DFT results

compound, symmetry, case, measured, functional, remark, result
Cr2WTa3C6, "P3, trigonal", -, -, SevenNet-0 (machine-learned potential), -, incompressibility 239 GPa
LiNbO3-type LiTaO3, -, uniaxially strained by -1.6% along [0001], "unstrained LiTaO3 (R3c): volume = 10.57 Å³/atom (293 K, diffraction)", r2SCAN+SOC, -, V/N 10 Å³/atom
W3Cr3Ga2, "Pmm2, orthorhombic", -, -, GGA-PBE, -, density of states within about 0.2 eV of the Fermi energy 0.627 states/eV per atom
TiMo2CN2, "P-3m1, trigonal", -, -, vdW-DF-cx, doubtful: it includes the strain energy of another functional's geometry, ΔE_f -0.9 eV per atom
ScNbO4, "Cmmm, orthorhombic", lattice fixed to that of YNbO4, -, r²SCAN, -, mean nearest-neighbor separation 2.055 Å; mean Sc-site bond distance (CN = 6) 2.203 Å
MnFeCo3Ni3, P-4m2, at 12 GPa, -, SCAN, -, density of states within about 0.2 eV of the Fermi energy 0.679 states/eV per atom; DOS spin polarization near E_F -47.66 %; maximum spin magnetic moment on a single atom 3.294 μB
HfMo2SnS8, "C2/m, monoclinic", -, -, PET-OMAD-S (machine-learned potential), -, V/N 20 Å³/atom
In2NP, "P-3m1, trigonal", -, -, DFT-LDA, -, V/N 16 Å³/atom
NdSe, "Fm-3m, cubic", lattice fixed to that of NdTe, -, GGA-PBE, -, mean nearest-neighbor separation 3.224 Å; mean Se-site bond distance (CN = 6) 3.224 Å
AgInW2O8, P2, -, AgInW2O8 (P2/c): volume = 12.95 Å³/atom (diffraction), GGA-PBEsol, -, V/N 12 Å³/atom
β-NaS, "P63/mmc, hexagonal", uniaxially strained by -1% along [0001], "unstrained NaS (β, Li2O2 type, P63/mmc): density = 2.05 g/cm³; unstrained NaS (P63/mmc): a = 4.494, c = 10.228 Å (X-ray rotation and powder photographs)", GGA-PBE, -, unit-cell parameter a 4.513 Å; lattice parameter c 10.18 Å; ρ 2.038 g/cm^3; mean nearest-neighbor separation 2.536 Å; minimum distance from S to its nearest neighbors 2.168 Å; longest center-to-vertex distance in the S coordination polyhedron 2.168 Å
Ni2GeSi, "P21, monoclinic", under biaxial strain of +2.4% in the (001) plane, -, GGA-PBEsol, -, longest center-to-vertex distance in the Si coordination polyhedron 2.902 Å; out-of-plane strain normal to (001) -3.202 %
ZrTa7C8, "P2/m, monoclinic", at p = 5 GPa, -, PET-OMAD-S (machine-learned potential), -, V/N 11 Å³/atom
Zn2SSe, "P3m1, trigonal", under biaxial strain of +1.6% in the (0001) plane, -, GGA-PBEsol, -, V/N 21 Å³/atom
WMoS4, -, "2D form, biaxial in-plane strain ε = +0.75%", -, HSEsol, -, computed minimum direct band gap 2.314 eV
FeCo2Pt, "Pmmm, orthorhombic", -, -, GGA-PBEsol, -, magnetic moment 1.6 μB per atom
Ba2SI2, "Ibam, orthorhombic", uniaxially strained by -1.5% along [010], -, HSE06@PBE, -, computed minimum direct band gap 3.761 eV
M'-LuTaO4, P2/c, -, -, r²SCAN, -, harmonic average of the effective mass of holes over crystal directions 2.005 m₀
SnSi5C6, "P3m1, trigonal", under biaxial strain of -1.6% in the (0001) plane, -, GGA-PBE, -, electron band mass 0.51 m₀
In3As2Sb, "P1, triclinic", -, -, r²SCAN, -, computed E_g 0.0 eV
RbMgF3, "Pm-3m, cubic", lattice fixed to that of CsMgF3, -, r²SCAN, -, computed E_g 7.5 eV
open-framework Si (Si24), -, -, "smallest direct gap = 1.39 eV (powder, optical absorption edge)", HSE, -, computed minimum direct band gap 1.167 eV
CePb2TaO6, "R3, rhombohedral", -, -, DFT-LDA, -, maximum spin magnetic moment on a single atom 0.746 μB
Al5GaWO12, "P1, triclinic", -, -, GGA-PBEsol, doubtful, harmonic average of the effective mass of holes over crystal directions 2.657 m₀